Calculated properties

Al4N2PAs (R3m), +3.6% biaxial strain parallel to (11-20); PET-OMat-S (machine-learned potential); mean atomic volume 16.4 A^3/atom
NiCN2 (P63/mmc); CHGNet 0.3.0 (machine-learned potential) (remark: not the ground state); mean atomic volume 9.8 A^3/atom [experiment: volume = 9.98 Å³/atom (293 K, diffraction)]
U2RhMg8 (P4/mmm); PET-OMat-S (machine-learned potential); mean atomic volume 23.7 A^3/atom
Pd-Ag compound PdAg6 (R-3m), at 10 GPa; PET-MAD-S 1.6 (machine-learned potential); mean atomic volume 15.8 A^3/atom